Experimentally, MgGeP2 (sphalerite, F-43m) has a density of 2.92 g/cm³ (298 K, X-ray). We ran DFT-r2SCAN on magnesium germanium phosphide (MgGeP₂) (Fdd2) and found that its lattice constant a is 8.141 angstrom, its unit-cell parameter b is 8.141 angstrom, its c is 10.62 angstrom, its volumetric mass density is 3.000 g/cm³ and its mean nearest-neighbour (NN) spacing is 2.382 angstrom.
When β-molybdenum monoboride (Cmcm) (+1% biaxial (100) strain at constant perpendicular cell length) is calculated with DFT-r2SCAN, the mean nearest-neighbour (NN) spacing is 2.096 angstrom, the d_min(B–first shell) is 1.862 angstrom and the longest B–X distance (X = first-shell neighbor) is 1.862 angstrom.
When trirutile MgBi₂O₆ (uniaxial strain ε = +3% along [110]) is calculated with DFT-PBEsol, the E_strain is 7.642 meV/atom and the stress along the uniaxial loading direction (positive for tension) is 6.599 GPa.
When Rb₂TeO₂F₄ (I4/m) (uniaxial strain ε = -2.25% along [100]) is calculated with DD-r²SCANH, the theoretical direct gap E_g,dir is 8.720 eV and the median optical transition energy is 19.05 eV.
In experiments on V2MoO8 (Cmm2) at ambient pressure, the volume is 13.18 Å³/atom (diffraction). When V2MoO8 (C2/m) (at 4 GPa) is calculated with DFT-PBEsol, the mean atomic volume is 12.1 A^3/atom.
We ran GW (G₀W₀@r²SCAN) on AgHgPS₂O₂ (C2) and found that its theoretical direct gap E_g,dir is 3.454 eV.
When Nb₅Mn (P4/mmm) (uniaxial strain ε = -1% along [100]) is calculated with DFT-PBEsol, the mean atomic volume is 16.2 A^3/atom.
When LiZnInSe₃ (Cm) is calculated with DFT-PBEsol, the G_H is 16.85 GPa, the Young's modulus E in the Hill approximation is 44.45 GPa, the polycrystalline Poisson's ratio ν (Hill average) is 0.319, the polycrystalline longitudinal sound velocity is 3.644 km s⁻¹ and the transverse acoustic velocity v_T in polycrystalline form is 1.879 km s⁻¹.
We ran AM05 on wurtzite cadmium oxide (+2% [11-20] uniaxial strain, lateral dimensions fixed) and found that its lowest Γ-point phonon frequency excluding acoustic modes (imaginary reported as negative) is 60.44 cm^-1.
When Hf2MoSiC4 (P3m1) (P3m1 order with 30% unlike pairs) is calculated with DFT-r2SCAN, the mean atomic volume is 13.7 A^3/atom.
When C₁₆H₁₆N₂S₄ (P-1) (under 4 GPa) is calculated with r²SCAN+D3(BJ) (remark: doubtful), the reciprocal of the direction-averaged inverse hole effective mass is 4.753 mₑ.
We ran HSE06+D3(BJ) on C₂N₂O₆S₂ (C2/c) (under 4.5 GPa) and found that its theoretical direct gap E_g,dir is 5.305 eV.